DFT (LDA) run on Ta3W2 (Fmmm, orthorhombic), under uniaxial strain of -3% in the [100] direction finished: calculated band gap Eg = 0.0 eV
HSE06@PBE run on strontium tin oxide (Imma, orthorhombic), biaxially strained by -1.5% in the (001) plane finished: calculated band gap Eg = 3.3 eV; vs experiment: unstrained SrSnO3 (Pnma): band gap 3.9 eV (powder, 295 K, UV-Vis-NIR reflectance)
PBE0 run on Sn4SSeTe2 (P2/m, monoclinic), +3% biaxial strain parallel to (001), zero out-of-plane strain finished: calculated band gap Eg = 0.7 eV
DFT (LDA) run on Zn3MgO4 (Amm2, orthorhombic) finished: calculated band gap Eg = 1.3 eV; vs experiment: Mg0.25Zn0.75O (alloy, wurtzite, P63mc): band gap 3.8 eV (film, 300 K, optical absorption)
RPBE run on Ti3Hf2N5 (R-3m, rhombohedral), +2% biaxial strain parallel to (0001), zero out-of-plane strain finished: calculated band gap Eg = 0.0 eV
PW91 run on Hf2TiNbN4 (Pmmm) finished: calculated band gap Eg = 0.0 eV
HSE06@PBE run on Ga3In2AsN4 (P1, triclinic), under uniaxial strain of +0.8% in the [001] direction finished: calculated band gap Eg = 1.1 eV
r2SCAN+rVV10 run on Co4Ni3Cu (Pmmm), +3% uniaxial strain along [010] finished: calculated band gap Eg = 0.0 eV
vdW-DF-C09 run on NiSi2 (Fm-3m), -1.5% biaxial strain in the (111) plane finished: calculated band gap Eg = 0.0 eV
DFT-r2SCAN run on NaMoO2 (R-3m), +2.4% biaxial strain in the (0001) plane finished: calculated band gap Eg = 0.0 eV
DFT-PBEsol run on Zn3Mg2O5 (I-4m2, tetragonal), P = 12 GPa finished: calculated band gap Eg = 1.5 eV; vs experiment: Zn0.6Mg0.4O (alloy, wurtzite, P63mc): optical gap 4.35 eV (film, 298 K, direct-gap plot, excitonic edge, barrier layer, optical transmittance)
rev-vdW-DF2 run on PdBrCl (Cc, monoclinic), under uniaxial strain of -2% in the [100] direction finished: calculated band gap Eg = 0.6 eV
HSE06@PBE run on zinc-blende aluminium nitride, biaxially strained by -1.6% in the (110) plane finished: calculated band gap Eg = 4.5 eV; vs experiment: unstrained AlN (zinc blende, F-43m): band gap 5.34 eV (indirect)
GLLB-SC run on Ge3Si (R3m, rhombohedral) finished: calculated band gap Eg = 0.7 eV
GW (G0W0 from PBE) run on SrTiO3 (R3m), on the lattice of BaTiO3 finished: calculated band gap Eg = 4.0 eV; vs experiment: unstrained SrTiO3 (perovskite, Pm-3m): band gap 3.1 eV (indirect)
r2SCAN+rVV10 run on AlBCSe (P3m1, trigonal) finished: calculated band gap Eg = 0.0 eV